Formula  Symmetry  System  experiment  Method  V/N [Å³ per atom]
ordered SnGe₀.₅Si₁.₅N₄  #6  -1% (001) biaxial strain  -  GGA-PBEsol  12
Ag4SbAs  P4mm  -  -  GGA-PBE  20
HfTa2MoC4  R3m  -  -  DFT-LDA  11
SnTiCa₂O₆  #123  pressurized to 6 GPa  -  r²SCAN  12
beta-MoTe₂  -  +1% (001) biaxial strain  unstrained MoTe2 (P63/mmc): volume = 24.96 Å³/atom (diffraction)  DFT-LDA  25
c-Si  -  -  volume = 20.02 Å³/atom (300 K, diffraction)  GFN1-xTB (tight binding)  22
Pd2InP  Pmn21  -  -  GGA-PBEsol  16
In4AlP5  Imm2  at 6 GPa  -  GGA-PBE  23